First-principles data

DFT-PBEsol predicts that a (100) slab of Ga3 Ir1 in P4_2/mnm (thickness t = 13.0 Å) has a WF of 4.79 eV.
DFT-PBEsol predicts that a (0001) slab of Mo3 Rb1 Te3 in P6_3/m (thickness t = 6.9 Å) has a WF of 4.08 eV.
AM05 gives a (001) slab of sodium thallide in Fd-3m (thickness t = 11.2 Å) a WF of 2.43 eV.
DFT (LDA) gives a two-dimensional (2D) nanosheet of hexagonal graphite (carbon) (4 layers thick) (remark: doubtful) a WF of 4.53 eV. When C (graphene, P63/mmc) is measured, the work function is 4.5 eV (monolayer, UPS).
r2SCAN+rVV10 gives Cd incorporated on the Tl sublattice in a sheet of Ga1 S1 Se1 Tl1 (25% Cd doping) (remark: doubtful) a WF of 5.86 eV.
DFT-PBEsol predicts that a (100) slab of Cu1 Ni1 in C2/m (thickness t = 8.1 Å) has a WF of 5.16 eV.
DFT-PBE predicts that the (001) surface of epsilon-FeSi in P213 (4.4 Å film) (remark: doubtful) has a WF of 4.73 eV.
DFT-PBEsol gives a (001) slab of Fe1 Ni1 in Pmma (thickness t = 12.9 Å) a WF of 4.62 eV.
DFT (LDA) gives a (001) slab of Fe2 Ni3 in Immm (thickness t = 12.6 Å) a WF of 4.49 eV.
SCAN predicts that a (110) slab of Ir1 Mo1 O5 in Amm2 (thickness t = 6.8 Å) has a WF of 6.51 eV.
r2SCAN+rVV10 predicts that a (110) slab of C1 N1 Ti1 Zr1 in P4/mmm (thickness t = 11.2 Å) has a WF of 3.11 eV.
WC predicts that a two-dimensional (2D) nanosheet of Hf1 Pt3 S3 Se2 Te3 (remark: doubtful) has a WF of 4.73 eV.
DFT-r2SCAN predicts that a (010) slab of Sb4 Se1 Te5 in Cm (thickness t = 6.3 Å) has a WF of 4.42 eV.
DFT-PBEsol gives the (11-20) surface of InGaAl2Sb4 in R3m (6.6 Å film) (remark: doubtful) a WF of 4.78 eV.
DFT-PBEsol gives a (100) slab of Al3 Ga2 Sb5 in Imm2 (thickness t = 6.5 Å) (remark: doubtful) a WF of 4.79 eV.
DFT-r2SCAN predicts that a (010) slab of Nb1 Sb2 Ta1 in Imm2 (thickness t = 11.1 Å) has a WF of 4.59 eV.